DFT results

NaGdS2 (sodium gadolinium sulfide) (space group R-3m, no. 166) by DFT-PBE -> computed band gap 1.86 eV [measured: NaGdS2 (R-3m): band gap = 3.76 eV (doped, band edge in photoluminescence excitation)]